hybrid DFT (HSE06) run on monoclinic thallium lanthanum oxide (TlLaO3) (P2_1/m) finished: calculated band gap Eg = 2.33 eV
hybrid DFT (HSE06) run on trigonal strontium germanide (SrGe2) (P-3m1) finished: calculated band gap Eg = 0.00 eV
DFT (r2SCAN) run on tetragonal Hf-Hg compound HfHg (I4_1/amd) finished: calculated band gap Eg = 0.00 eV
vdW-DF3-opt2 run on monoclinic TlYO2Br2 (P2_1/m) finished: calculated minimum direct band gap = 1.54 eV
HSEsol run on rhombohedral potassium gold sulfide (KAu3S2) (R-3m) finished: magnetization M = 0.00 μ_B/atom
hybrid DFT (HSE06) run on hexagonal thallium bismuth cadmium telluride (TlBiCdTe3) (P6_3mc) finished: calculated band gap Eg = 1.00 eV
r2SCAN linear response run on monoclinic potassium silver iron telluride (KAgFe2Te4) (P2) finished: paramagnetic Curie temperature θp from linear-response theory = -1627 K
DFT (r2SCAN) run on α-CdCrO4 finished: volume per atom = 14.3 Å³/atom [expt.: volume 14.29 Å³/atom (diffraction)]
DFT (r2SCAN) run on tetragonal LaCuOS (P4/nmm) finished: magnetization M = 0.00 μ_B/atom
hybrid DFT (HSE06) run on BaHfF6 (P42/mcm) finished: calculated minimum direct band gap = 9.58 eV
DFT (r2SCAN) run on tetragonal silver niobium oxide (AgNbO3) (I4cm) finished: volume per atom = 12.3 Å³/atom [expt.: AgNbO3 (Pbcm): volume 12.15 Å³/atom (292 K, diffraction)]
hybrid DFT (HSE06) run on tetragonal rubidium phosphide (Rb3P7) (P4_1) finished: E_f = -0.47 eV per atom
r2SCAN+rVV10 run on KNa2PS4 (I-42m) finished: mass density = 2.08 g cm⁻³, decomposition energy ΔEd (compound minus competing phases) = 14 meV atom⁻¹, cohesive energy per atom = 3.47 eV per atom
r2SCAN+rVV10 run on PbCN2 (R3) finished: volume per atom = 14.5 Å³/atom [expt.: PbCN2 (Pna21): volume 15.75 Å³/atom (diffraction)]
DFT (r2SCAN) run on LiMnO2 (Pmmn) finished: E_f = -2.19 eV per atom [expt.: formation enthalpy -839.4 kJ/mol (powder, 300 K)]
r2SCAN+D4 run on monoclinic B2H5Cl (P2_1) finished: lattice energy = 27.1 kJ/mol
DFT (r2SCAN) run on AlOs2O6 (P21/m) (remark: the magnetic order is undecided) finished: maximum local magnetic moment = 0.18 μ_B, net magnetization = 0.10 T, absolute value of the spin polarization at EF = 33 %, min(E_non-FM) − EFM = 1 meV per magnetic atom
DFT (r2SCAN) run on orthorhombic magnesium titanium hydride (MgTi2H7) (Immm) finished: mass density = 3.06 g cm⁻³, cohesive energy per atom = 3.06 eV per atom, DOS at EF = 0.155 per eV per atom
r2SCAN+D4 run on Bi2PtO2S2 (Cmcm) finished: mass density = 8.68 g cm⁻³, DOS at EF = 0.073 per eV per atom
DFT (r2SCAN) run on delta-UO3 finished: volume per atom = 17.7 Å³/atom [expt.: volume 17.82 Å³/atom (diffraction)]
hybrid DFT (HSE06) run on triclinic silver chloride (Ag5Cl7) (P-1) finished: E_f = -0.48 eV per atom
DFT (r2SCAN) run on orthorhombic strontium cadmium hafnium oxide (SrCdHf2O6) (Pmn2_1) finished: volume per atom = 13.1 Å³/atom
DFT (r2SCAN) run on cubic magnesium cobalt sulfide (MgCo2S4) (Fd-3m) finished: magnetization M = 0.00 μ_B/atom
r2SCAN+rVV10 run on orthorhombic cesium indium tin bromide (CsInSn2Br6) (Pmc2_1) finished: mass density = 4.49 g cm⁻³, decomposition energy ΔEd (compound minus competing phases) = 47 meV atom⁻¹, cohesive energy per atom = 2.98 eV per atom